Simulation summary

| Compound | Space group | System | experiment | Theory | Remark | Result |
|---|---|---|---|---|---|---|
| AgLa₃ | P6₃/mmc, No. 194 | pressure: 3 GPa | - | DFT-r2SCAN | - | N(E) within ~0.2 eV of EF 1.000 states/eV per atom |
| Al₂Ga₃N₅ | R3m, No. 160 | +1.5% biaxial (0001) strain at constant perpendicular cell length | Al0.4Ga0.6N (alloy, wurtzite, P63mc): band gap = 4.22 eV (film, 295 K, optical transmission) | DFT-HSE06 | - | computed energy band gap 3.46 eV |
| hexagonal graphite (C) | - | +3% biaxial (0001) strain at constant perpendicular cell length | unstrained C (hexagonal graphite, P63/mmc): highest zone-centre phonon = 1588 cm⁻¹ (infrared spectroscopy) | rVV10 | without LO-TO splitting | ω_max(Γ) 1358 cm⁻¹ |
| Nb₆W | Fmmm, No. 69 | -2.4% axial strain in the [100] direction | - | MACE-MPA-0 (machine-learned potential) | - | E_strained − E_unstrained 6.927 meV/atom; axial stress under uniaxial loading (tensile positive) -5.074 GPa |
| Ni₂PtCo₃Fe₂ | Pmmm, No. 47 | -3% isotropic strain within the (001) plane | - | DFT-PBEsol | - | mean atomic volume 11.0 Å3/atom |
| B20 PtAl | P213 | - | - | TPSS | doubtful | N(E) within ~0.2 eV of EF 0.176 states/eV per atom |
| ScAgSe₂ | I4₁/amd, No. 141 | -2% axial strain in the [110] direction | - | MACE-MPA-0 (machine-learned potential) | - | E_strained − E_unstrained 1.414 meV/atom; axial stress under uniaxial loading (tensile positive) -0.982 GPa |
| Y3Mn6NiC2 | P63/mmc | - | - | DFT-PBE | - | largest on-site spin moment 2.130 μ_B |
| Al₂InP₃ | Imm2, No. 44 | - | - | DFT-PBEsol | - | heat of formation -0.45 eV atom⁻¹ |
| In₂PBi | R3m, No. 160 | - | - | PBEsol+D3(BJ) | - | N(E) within ~0.2 eV of EF 0.151 states/eV per atom; mean Fermi speed 3.766 10⁵ m/s |
| Ti₂LaKO₆ | P4/mmm, No. 123 | - | - | DFT-r2SCAN | - | heat of formation -3.40 eV atom⁻¹ |
| Pb2SnTiO6 | P4mm | +2.4% uniaxial strain along [110] | - | PET-MAD-S 1.6 (machine-learned potential) | - | E_strained − E_unstrained 4.128 meV/atom; axial stress under uniaxial loading (tensile positive) 4.124 GPa |
| ZrTiCr2Fe2 | Amm2 | - | - | PET-OMat-S (machine-learned potential) | - | heat of formation -0.17 eV atom⁻¹ |
| AuMg₃ | P6₃/mmc, No. 194 | -1.6% isotropic strain within the (0001) plane | - | DFT-PBE | - | N(E) within ~0.2 eV of EF 0.293 states/eV per atom; E_strained − E_unstrained 4.724 meV/atom; average in-plane stress (tensile positive) -2.405 GPa |
| LiAgH₂O₂ | Pm, No. 6 | pressure: 8 GPa | - | PET-OMat-S (machine-learned potential) | - | mean atomic volume 9.2 Å3/atom |
| SnZrPb₂O₆ | Cm, No. 8 | - | - | DFT-PBEsol | - | effective mass of electrons 0.34 m₀ |